Calculated properties

r²SCAN gives RhCs2Cl5 (P4/mmm) a unit-cell edge length a of 7.399 Å, a unit-cell parameter c of 4.849 Å, a calculated density of 3.416 g/cc and an average nearest-neighbor distance ⟨dNN⟩ of 2.669 Å. r²SCAN gives SnSi2 (Pmna) a unit-cell edge length a of 4.036 Å, a b of 12.55 Å, a unit-cell parameter c of 5.716 Å, a calculated density of 4.011 g/cc, an average nearest-neighbor distance ⟨dNN⟩ of 2.440 Å and a shortest Sn–neighbor distance in the first coordination shell of 2.585 Å. HSE gives BaSi7P10 (P1) (biaxial ε∥ = +1.6%, (001) plane) a unit-cell edge length a of 6.293 Å, a b of 8.255 Å, a unit-cell parameter c of 8.127 Å, a calculated density of 2.834 g/cc, an average nearest-neighbor distance ⟨dNN⟩ of 2.297 Å and a shortest P–neighbor distance in the first coordination shell of 2.191 Å. When BaSi7P10 (P1) is measured, a = 6.154, b = 8.042, c = 8.14 Å (single crystal, single-crystal X-ray diffraction, on the paper's own axes). GGA-PBEsol predicts that PtCo6Ge4 (P3m1) has a unit-cell edge length a of 3.949 Å, a unit-cell parameter c of 10.39 Å, a calculated density of 9.927 g/cc, an average nearest-neighbor distance ⟨dNN⟩ of 2.340 Å, a shortest Co–neighbor distance in the first coordination shell of 2.281 Å and a d_max from Co to its first coordination shell of 2.977 Å. GGA-PBEsol predicts that GaCrBr2F (P4/mmm) (ferromagnetic (001) planes stacked antiferromagnetically) has a unit-cell edge length a of 5.247 Å, a unit-cell parameter c of 3.877 Å, a calculated density of 4.675 g/cc and an average nearest-neighbor distance ⟨dNN⟩ of 2.477 Å. r²SCAN gives SnY4La4Ge3O2 (Amm2) a unit-cell edge length a of 6.507 Å, a b of 6.507 Å, a unit-cell parameter c of 16.57 Å, a calculated density of 6.059 g/cc and an average nearest-neighbor distance ⟨dNN⟩ of 2.716 Å. HSE06+D3 gives tetragonal CHN (I4mm) (at 1 GPa) a unit-cell edge length a of 4.187 Å, a unit-cell parameter c of 4.218 Å, a calculated density of 1.214 g/cc, an average nearest-neighbor distance ⟨dNN⟩ of 1.105 Å, a shortest C–neighbor distance in the first coordination shell of 1.083 Å and a d_max from C to its first coordination shell of 1.149 Å. Measurements on CHN (phase I (tetragonal, high-temperature), I4mm) at ambient pressure find a = 4.63, c = 4.34 Å (diffraction). GGA-PBEsol gives Hg4SSe2Te (Pmm2) (P = 2 GPa) a unit-cell edge length a of 4.309 Å, a b of 8.625 Å, a unit-cell parameter c of 6.090 Å, a calculated density of 8.217 g/cc, an average nearest-neighbor distance ⟨dNN⟩ of 2.595 Å and a mean Hg-site bond distance (CN = 4) of 2.643 Å. GGA-PBEsol predicts that TiZrHf2O8 (P-42m) (biaxial ε∥ = +1%, (001) plane) has a unit-cell edge length a of 5.076 Å, a unit-cell parameter c of 5.001 Å, a calculated density of 8.042 g/cc, an average nearest-neighbor distance ⟨dNN⟩ of 1.995 Å, a shortest Zr–neighbor distance in the first coordination shell of 2.086 Å and a d_max from Zr to its first coordination shell of 2.347 Å. GGA-PBEsol predicts that CsCN (Cc) (P = 0.5 GPa) has a unit-cell edge length a of 8.141 Å, a b of 4.742 Å, a unit-cell parameter c of 9.570 Å, a calculated density of 2.996 g/cc, an average nearest-neighbor distance ⟨dNN⟩ of 1.826 Å and a mean Cs-site bond distance (CN = 8) of 3.358 Å. In experiments on CsCN (cubic, Pm-3m) at ambient pressure, the density is 3.34 g/cm³ (298 K). r²SCAN gives Sn4Pd3 (C2/m) a unit-cell edge length a of 12.73 Å, a b of 4.237 Å, a unit-cell parameter c of 5.530 Å, a calculated density of 9.117 g/cc, an average nearest-neighbor distance ⟨dNN⟩ of 2.714 Å and a β (conventional cell) of 104.2 degrees. r²SCAN gives Ag3Co2Sc3 (P-62m) a unit-cell edge length a of 7.038 Å, a unit-cell parameter c of 3.173 Å, a calculated density of 7.030 g/cc and an average nearest-neighbor distance ⟨dNN⟩ of 2.690 Å. HSE06+D3 gives CBr3F3Ge (C2/m) (at 2 GPa) a unit-cell edge length a of 11.89 Å, a b of 9.038 Å, a unit-cell parameter c of 6.414 Å, a calculated density of 3.675 g/cc, an average nearest-neighbor distance ⟨dNN⟩ of 1.766 Å and a shortest C–neighbor distance in the first coordination shell of 1.338 Å. r²SCAN gives Sc2Ba2O5 (C2/m) a unit-cell edge length a of 11.77 Å, a b of 4.232 Å, a calculated density of 4.944 g/cc, an average nearest-neighbor distance ⟨dNN⟩ of 2.135 Å and a β (conventional cell) of 107.7 degrees. r²SCAN gives ZnNiCo2Sc4 (R-3m) (+3% uniaxial strain parallel to [1-100]) a unit-cell edge length a of 4.565 Å, a unit-cell parameter c of 21.81 Å, a calculated density of 5.447 g/cc, an average nearest-neighbor distance ⟨dNN⟩ of 2.677 Å, a shortest Ni–neighbor distance in the first coordination shell of 2.662 Å and a d_max from Ni to its first coordination shell of 2.794 Å. r²SCAN predicts that Y4Hf2As5P (Cm) (-2.4% uniaxial strain along [010]) has a unit-cell edge length a of 21.00 Å, a b of 3.879 Å, a unit-cell parameter c of 6.918 Å, a calculated density of 7.000 g/cc, an average nearest-neighbor distance ⟨dNN⟩ of 2.764 Å and a shortest Y–neighbor distance in the first coordination shell of 2.818 Å. r²SCAN gives Ni2Sc2Ge3 (Cmcm) (biaxial ε∥ = -1.5%, (001) plane) a unit-cell edge length a of 3.876 Å, a b of 16.77 Å, a unit-cell parameter c of 6.631 Å, a calculated density of 6.551 g/cc, an average nearest-neighbor distance ⟨dNN⟩ of 2.463 Å and a shortest Ni–neighbor distance in the first coordination shell of 2.323 Å. r²SCAN gives NbCo6Ti5 (Cmmm) a unit-cell edge length a of 4.241 Å, a b of 12.73 Å, a unit-cell parameter c of 6.021 Å, a calculated density of 7.005 g/cc and an average nearest-neighbor distance ⟨dNN⟩ of 2.579 Å. GGA-PBEsol gives Ba2Si3Ge (Imm2) a unit-cell edge length a of 4.129 Å, a b of 9.816 Å, a unit-cell parameter c of 7.445 Å, a calculated density of 4.749 g/cc and an average nearest-neighbor distance ⟨dNN⟩ of 2.738 Å. r²SCAN predicts that ZrHfB (P2/m) has a unit-cell edge length a of 5.518 Å, a b of 3.181 Å, a unit-cell parameter c of 11.47 Å, a calculated density of 9.373 g/cc, an average nearest-neighbor distance ⟨dNN⟩ of 2.477 Å and a β (conventional cell) of 99.02 degrees. r²SCAN predicts that ZnCu2O4 (I41/a) has a unit-cell edge length a of 5.348 Å, a unit-cell parameter c of 9.500 Å, a calculated density of 6.270 g/cc, an average nearest-neighbor distance ⟨dNN⟩ of 1.872 Å, a shortest Cu–neighbor distance in the first coordination shell of 1.828 Å and a d_max from Cu to its first coordination shell of 1.841 Å. GGA-PBEsol predicts that Pt2GeSn (Fdd2) has a unit-cell edge length a of 10.80 Å, a b of 13.84 Å, a unit-cell parameter c of 7.861 Å, a calculated density of 13.15 g/cc and an average nearest-neighbor distance ⟨dNN⟩ of 2.592 Å. HSE06+D3 gives Sb4TeSe3Br4 (P3m1) a unit-cell edge length a of 8.146 Å, a unit-cell parameter c of 6.557 Å, a calculated density of 5.161 g/cc and an average nearest-neighbor distance ⟨dNN⟩ of 2.787 Å. r²SCAN+rVV10 predicts that PtSCl2 (P-1) (biaxial ε∥ = +2.4%, (100) plane) has a unit-cell edge length a of 3.929 Å, a b of 6.666 Å, a unit-cell parameter c of 7.670 Å, a calculated density of 5.348 g/cc, an average nearest-neighbor distance ⟨dNN⟩ of 2.198 Å and a shortest Cl–neighbor distance in the first coordination shell of 2.080 Å. r²SCAN gives MgTl2HfTe4 (I-42m) a unit-cell edge length a of 8.756 Å, a unit-cell parameter c of 7.142 Å, a calculated density of 6.805 g/cc and an average nearest-neighbor distance ⟨dNN⟩ of 2.957 Å. r²SCAN+D3(BJ) predicts that TaSn3S8 (P-3m1) has a unit-cell edge length a of 3.587 Å, a unit-cell parameter c of 23.73 Å, a calculated density of 4.985 g/cc and an average nearest-neighbor distance ⟨dNN⟩ of 2.540 Å. r²SCAN predicts that Au7Ni2 (P-31m) has a unit-cell edge length a of 4.960 Å, a unit-cell parameter c of 6.797 Å, a calculated density of 17.16 g/cc, an average nearest-neighbor distance ⟨dNN⟩ of 2.724 Å, a shortest Ni–neighbor distance in the first coordination shell of 2.719 Å and a d_max from Ni to its first coordination shell of 2.864 Å. GGA-PBEsol gives V2ZnO6 (C2) (remark: doubtful: the cell's symmetry or starting geometry may have kept it from a lower structure) a unit-cell edge length a of 9.797 Å, a b of 3.614 Å, a unit-cell parameter c of 6.724 Å, a calculated density of 3.699 g/cc, an average nearest-neighbor distance ⟨dNN⟩ of 1.734 Å and a β (conventional cell) of 96.82 degrees. Experiment gives V2ZnO6 (C2) a density of 4350 kg/m³, or 4.35 g/cm³. GGA-PBEsol predicts that Cu2Sb-type AlMnGe (P4/nmm) has a unit-cell edge length a of 3.849 Å, a unit-cell parameter c of 5.825 Å, a calculated density of 5.949 g/cc and an average nearest-neighbor distance ⟨dNN⟩ of 2.506 Å. When AlMnGe (P4/nmm) is measured, a = 3.914 Å and the density is 5.65 g/cm³ (tetragonal). r²SCAN predicts that D024 Pt3Ti (P63/mmc) has a unit-cell edge length a of 5.556 Å, a unit-cell parameter c of 9.047 Å, a calculated density of 17.39 g/cc, an average nearest-neighbor distance ⟨dNN⟩ of 2.773 Å, a shortest Pt–neighbor distance in the first coordination shell of 2.772 Å and a d_max from Pt to its first coordination shell of 2.780 Å. In experiments on it, a = 5.52, c = 9.019 Å (D0_24). r²SCAN+rVV10 predicts that Pd2SeS3 (P21) (biaxial ε∥ = -2.4%, (001) plane) has a unit-cell edge length a of 5.511 Å, a b of 5.413 Å, a unit-cell parameter c of 7.920 Å, a calculated density of 5.455 g/cc, an average nearest-neighbor distance ⟨dNN⟩ of 2.209 Å and a shortest Se–neighbor distance in the first coordination shell of 2.233 Å. r²SCAN gives SnIn4Ca5 (P4/mmm) (remark: doubtful: the k-mesh, or the interpolation on it, may be too coarse) a unit-cell edge length a of 3.860 Å and a unit-cell parameter c of 19.00 Å.